{"compound": "Na5InGe2", "space_group": "P2_1/m", "system": "+1.6% [100] uniaxial strain", "method": "GGA-PBEsol", "remark": "doubtful: the average over energy may be far from the value at the Fermi level itself, and can even change the other way", "electronic DOS in a window of about ±0.4 eV centered on the Fermi energy [states/eV per atom]": 0.184}
{"compound": "BaZrS2", "space_group": "R-3m", "system": "+2.25% [1-100] uniaxial strain", "method": "GGA-PBE", "a-axis lattice constant [angstrom]": 4.000, "unit-cell parameter c [angstrom]": 20.77, "density [g/cm³]": 5.137, "mean NN distance [angstrom]": 2.776, "distance from sulfur to the closest atom in its first coordination shell [angstrom]": 2.669, "d_max from S to its first coordination shell [angstrom]": 2.688}
{"compound": "NbNO", "space_group": "I4_1md", "system": "P = 16 GPa", "method": "GGA-PBE", "wavenumber of the lowest-lying optical phonon at the Brillouin zone centre (negative if imaginary) [cm⁻¹]": 84.46, "mean electronic dielectric constant ε_∞": 9.202, "orientationally averaged refractive index in the long-wavelength limit": 3.034}
{"compound": "H2TeO4", "space_group": "P2_12_12_1", "system": "(001) biaxial strain, ε = -2.25%", "method": "r2SCAN+D3(BJ)", "remark": "doubtful", "hole conductivity effective mass (directional harmonic mean) [mₑ]": 5.465}
{"compound": "YRu3Si2", "space_group": "P6/mmm", "system": "-3% biaxial strain in the (0001) plane, other dimensions held", "method": "GGA-PBE", "remark": "doubtful: the k-mesh, or the interpolation on it, may be too coarse", "electronic DOS in a window of about ±0.2 eV centered on the Fermi energy [states/eV per atom]": 0.890}
{"compound": "Ca2Ni2Ta3O10", "space_group": "Fmm2", "method": "PBE+U", "a-axis lattice constant [angstrom]": 5.642, "cell length b [angstrom]": 26.87, "unit-cell parameter c [angstrom]": 5.643}
{"compound": "Si3GeN4SeO", "space_group": "P1", "system": "+1.5% biaxial strain in (100), no Poisson relaxation", "method": "GGA-PBEsol", "calculated smallest valence-to-conduction band gap at the same k-point [eV]": 3.458}
{"compound": "Sn2SSe", "space_group": "Pmn21", "method": "rev-vdW-DF2", "volume per atom [A^3/atom]": 25.9}
{"compound": "Gd2Zn17", "space_group": "R-3m", "method": "SevenNet-0 (machine-learned potential)", "volume per atom [A^3/atom]": 16.3, "observed": "volume 16.19 Å³/atom (diffraction)"}
{"compound": "Ti3Mo3C4Si2", "space_group": "P3m1", "method": "AM05", "volume per atom [A^3/atom]": 11.7}
{"compound": "Ga3Al2P3As2", "space_group": "R3m", "method": "GFN1-xTB (tight binding)", "volume per atom [A^3/atom]": 22.4}
{"compound": "NiRh4Al5", "space_group": "P4/m", "method": "BLYP", "remark": "doubtful: it includes the strain energy of another functional's geometry", "formation energy per atom [eV per atom]": -0.91}
{"compound": "Al3As2Sb", "space_group": "I-4m2", "system": "+1.5% axial strain along [001] at fixed cross-section", "method": "AM05", "calculated VBM–CBM gap [eV]": 1.08}
{"compound": "Ca2LuTaO6", "space_group": "P4/mmm", "method": "GGA-PBE", "wavenumber of the lowest-lying optical phonon at the Brillouin zone centre (negative if imaginary) [cm⁻¹]": -206.1}
{"compound": "Be2InN2Cl", "space_group": "P-6m2", "method": "RPBE", "calculated VBM–CBM gap [eV]": 0.90}
{"compound": "TiSnSSe3", "system": "sheet", "method": "LDA (VWN)", "electronic DOS in a window of about ±0.2 eV centered on the Fermi energy [states/eV per atom]": 0.226}